With DFT-r2SCAN, we obtain for Cs2MgSn (space group Cmcm) a volume of 48.0 Å³/atom.
Calculations on a Cu-for-Zn substitution in Nb6WZn (space group I4/mmm) (site fraction 1/4) with HISS yield a density of states within about 0.4 eV of the Fermi level of 0.804 states/eV per atom.
With MACE-MPA-0 (machine-learned potential), we obtain for YbZnSn (space group P63mc) a volume of 23.3 Å³/atom. Experimentally, it has a volume of 23.32 Å³/atom (diffraction).
Calculations on a TaPt5(010) slab (space group Cmmm) (film 11.8 angstroms in thickness) with DFT-r2SCAN yield a work function of 4.89 eV.